Calculations on MgYAl (P6<sub>3</sub>/mmc) with LDA yield a mean atomic volume of 22.3 Å³ per atom.
With PBEsol, we obtain for Ga2Al2N3As (P3m1) (at 10 GPa) a mean atomic volume of 12.3 Å³ per atom.
Calculations on WAlSeS<sub>3</sub> (Amm2) with HSE06 yield a mean atomic volume of 19.7 Å³ per atom.
With PBEsol, we obtain for Cu2MnGeS4 (I-4) a mean atomic volume of 18.4 Å³ per atom.
Calculations on Ac<sub>2</sub>NOBr (I-4m2) with r²SCAN yield a mean atomic volume of 25.3 Å³ per atom.
With HSE06, we obtain for InAl<sub>3</sub>N<sub>3</sub>As (Pm) (pressurized to 4 GPa) a mean atomic volume of 13.6 Å³ per atom.
With HSE12, we obtain for Re<sub>3</sub>Sn (Pm-3n) a mean atomic volume of 15.8 Å³ per atom.
Calculations on TiTaW2 (F-43m) with r2SCAN+SOC yield a mean atomic volume of 16.4 Å³ per atom.
Calculations on ZrS<sub>2</sub> (R-3m) with r2SCAN+D3(BJ) yield a mean atomic volume of 23.0 Å³ per atom.
With PET-MAD-S 1.6 (machine-learned potential), we obtain for CoIrGe<sub>2</sub> (Pmn2<sub>1</sub>) a mean atomic volume of 14.4 Å³ per atom.
With HSE06, we obtain for RbHgAlF<sub>6</sub> (P312) a mean atomic volume of 17.9 Å³ per atom.
With mBEEF, we obtain for BeZnGeTe<sub>4</sub> (I-4) a mean atomic volume of 29.2 Å³ per atom.
With TM, we obtain for BePb2SSe2 (P-3m1) a mean atomic volume of 22.6 Å³ per atom.
Calculations on Be<sub>2</sub>AsN<sub>3</sub> (Cmc2<sub>1</sub>) with PBEsol yield a mean atomic volume of 8.6 Å³ per atom.
Calculations on Cs<sub>2</sub>NaGaH<sub>6</sub> (Fm-3m) with r²SCAN yield a mean atomic volume of 15.8 Å³ per atom.
With SG4, we obtain for Nb<sub>3</sub>Ru<sub>2</sub>Mo<sub>2</sub> (R-3m) a mean atomic volume of 15.6 Å³ per atom.
Calculations on SnSe (P2<sub>1</sub>/m) (pressurized to 1.5 GPa) with PBEsol yield a mean atomic volume of 27.6 Å³ per atom. As measured, SnSe (Fm-3m) at ambient pressure has a volume of 27.27 Å³/atom (diffraction).
Calculations on Fr<sub>5</sub>HCl<sub>4</sub> (I4/m) with r²SCAN yield a mean atomic volume of 44.0 Å³ per atom.
With PET-OMat-S (machine-learned potential), we obtain for C (Fd-3m) (-1% uniaxial strain along [110]) a mean atomic volume of 5.7 Å³ per atom. In the lab, unstrained C (Fd-3m) shows a volume of 5.67 Å³/atom (323 K, diffraction).
With PBEsol, we obtain for RuCu (P4/nmm) a mean atomic volume of 12.5 Å³ per atom.
With HISS, we obtain for Sn<sub>3</sub>Ge<sub>4</sub>C (P3m1) a mean atomic volume of 23.4 Å³ per atom.
Calculations on Cd<sub>5</sub>HgSe<sub>4</sub>Te<sub>2</sub> (P3m1) with PBEsol yield a mean atomic volume of 30.2 Å³ per atom.
Calculations on CaRuO<sub>4</sub> (I4<sub>1</sub>/a) (biaxially strained by +0.5% in the (001) plane) with HSE06 yield a mean atomic volume of 13.1 Å³ per atom.
With PET-OMat-S (machine-learned potential), we obtain for ordered Al<sub>0.25</sub>Ga<sub>0.75</sub>P (P3m1) a mean atomic volume of 20.9 Å³ per atom.